Simulation summary

Calculations on GaAlNP [Pmm2] with DFT-PBEsol yield a ΔHf of -0.5 eV atom⁻¹.
Calculations on Ca2F3Cl [R3m] (under 2 GPa) with DFT-PBE yield a length of lattice vector a of 3.866 Å, a lattice constant c of 23.34 Å, a crystal density of 2.846 g/cm³ and a mean distance to the closest neighbouring atom of 2.367 Å.
Calculations on Sr2TiRuO6 [P4/mmm] (under 3 GPa) with DFT-r2SCAN yield a V/N of 12 Å³ per atom.
With GW (G0W0 from PBE), we obtain for PbF2 [Fm-3m] a calculated minimum direct band gap of 6.660 eV. In experiments on it, the band gap is 5.0 eV (cubic).
Calculations on BaMg2F6 [P-3m1] with HSE06@PBE yield a calculated minimum direct band gap of 8.107 eV.
With DFT-PBEsol, we obtain for La4Zr3O12 [R-3] (biaxial ε∥ = +1%, (0001) plane) a V/N of 14 Å³ per atom.
Calculations on CdMnTe2 [Cm] (+1.5% biaxial strain in the (001) plane) with DFT-PBE yield a conduction-band effective mass of 0.13 mₑ.
Calculations on Sr2GaMnO5F [Pmmm] (+4.5% [100]/[001] shear strain) with DFT-r2SCAN (remark: not the ground state) yield a max. atomic spin moment ms of 2.447 μB.
Calculations on Cs2Pt3S2Se2 [Fmm2] (+1.5% uniaxial strain parallel to [100]) with DFT (LDA) yield a calculated band-gap energy of 1.3 eV.
Calculations on In5Al2N5Sb2 [R3m] with DFT-PBEsol yield a ΔHf of -0.1 eV atom⁻¹.
Calculations on chalcopyrite AgInSe2 (biaxial ε∥ = +1%, (001) plane) with DFT-PBEsol yield a min. optical phonon freq. at Γ (imag. as negative) of 26.10 cm-1.
With PET-MAD-S 1.6 (machine-learned potential), we obtain for NbWMoSi6 [Fmm2] (+1.6% biaxial strain in the (001) plane) a V/N of 14 Å³ per atom.
Calculations on YHg [Pm-3m] (in the unit cell of YZn) with CHGNet 0.3.0 (machine-learned potential) yield a longitudinal wave speed cL in a polycrystal of 3.785 km s⁻¹, a transverse wave speed cT in a polycrystalline solid of 1.143 km s⁻¹ and a Debye temperature derived from elastic moduli of 136.2 K.
With DFT-r2SCAN, we obtain for a nanosheet of InI3 an ionization potential (IP) of 6.7 eV.
With DFT-PBEsol, we obtain for AuCuGa4 [Pmn2_1] (in the unit cell of AuAgGa4) a mean distance to the closest neighbouring atom of 2.640 Å and a mean distance between the copper site and the 9 closest atoms of 2.704 Å.
Calculations on HgMg2SSe2 [Imm2] with MACE-MPA-0 (machine-learned potential) yield a ΔHf of -0.9 eV atom⁻¹.
Calculations on CoPdNi2Ge4 [Pm] (+1.5% uniaxial strain parallel to [100]) with DFT-PBE yield a D(E) averaged from about 0.2 eV below to about 0.2 eV above EF of 0.312 states/eV per atom.
Calculations on B2NAs [P3m1] (on the lattice of B2NP) with DFT (LDA) yield a D(E) averaged from about 0.2 eV below to about 0.2 eV above EF of 0.073 states/eV per atom.
Calculations on Li3ScAs2Mo2O14 [P-1] (in the unit cell of Li3AlAs2Mo2O14) with DFT-PBE yield a calculated minimum direct band gap of 2.981 eV.
With DFT-PBE, we obtain for ZrSiC2 [P3m1] (P3m1 order with 38% unlike pairs) (remark: doubtful: it includes the strain energy of another functional's geometry) an energy relative to the P63mc ordering of -39.03 meV atom⁻¹.
Calculations on KNbO3 [Pm-3m] (+2.25% biaxial strain in the (001) plane) with AM05 yield a V/N of 13 Å³ per atom. In the lab, unstrained KNbO3 (P4mm) shows a volume of 12.98 Å³/atom (diffraction).
Calculations on HfSnS4 [P-4m2] with MACE-MPA-0 (machine-learned potential) yield a min. optical phonon freq. at Γ (imag. as negative) of 49.53 cm-1.
With DFT-PBE, we obtain for alpha-Sn a VRH Poisson's ratio of 0.261, an empirical Vickers hardness estimate of 3.106 GPa, a longitudinal wave speed cL in a polycrystal of 3.448 km s⁻¹, a transverse wave speed cT in a polycrystalline solid of 1.961 km s⁻¹ and a Debye temperature derived from elastic moduli of 195.0 K. Measurements on Sn (Fd-3m) find a Debye temperature of 210 K (gray, calorimetric, low-temperature limit). Measurements on Sn (I41/amd) find a Poisson's ratio of 0.33 (293 K, annealed), a Knoop hardness of 7.2 kgf/mm², or 0.0706 GPa (polycrystal, 25 g load), a longitudinal speed of sound of 3380 m/s (293 K) and a transverse speed of sound of 1.67 km/s (polycrystal, 295 K).
With GFN1-xTB (tight binding), we obtain for CoNi3GeSi3 [Pm] (remark: doubtful: it relaxed to a cell whose proportions differ from the given one's by over 8%) a V/N of 13 Å³ per atom.
With HSE06@PBE, we obtain for MgZn2O3 [P3m1] a calculated minimum direct band gap of 3.055 eV. When MgZn2O3 (alloy, P63mc) is measured, the band gap is 3.99 eV (film, optical transmission).
Calculations on K2TaNbO6 [P4mm] with DFT-r2SCAN yield a ΔHf of -2.8 eV atom⁻¹.
Calculations on cinnabar-type HgTe (-2.25% uniaxial strain parallel to [1-100]) with DFT-HSE06 yield a calculated minimum direct band gap of 0.998 eV. Experiment gives unstrained HgTe (F-43m) a band gap of 0 eV (a semimetal, at an unstated temperature).
Calculations on Ba2ZrPbO6 [P4/mmm] with DFT-PBEsol yield a crystal density of 7.359 g/cm³, a mean distance to the closest neighbouring atom of 2.271 Å, a length of lattice vector a of 4.234 Å, a lattice constant c of 8.424 Å and a mean distance between the zirconium site and the 4 closest atoms of 2.087 Å.
Calculations on WNbVSi6 [P2] with DFT-PBE yield a V/N of 14 Å³ per atom.
With r2SCAN+D3(BJ), we obtain for GaB5N3P3 [Amm2] a crystal density of 2.421 g/cm³, a mean distance to the closest neighbouring atom of 1.619 Å, a length of lattice vector a of 6.298 Å, a b-axis lattice constant of 2.543 Å, a lattice constant c of 22.16 Å and an average distance from the Ga site to its first coordination shell of 2.009 Å.
With PET-OMat-S (machine-learned potential), we obtain for TiMnSi2 [P21] (+1% uniaxial strain along [001]) a V/N of 13 Å³ per atom.
With DFT-PBEsol, we obtain for CoSnF6 [Fm-3m] a net magnetic moment μ of 0.4 μB/atom.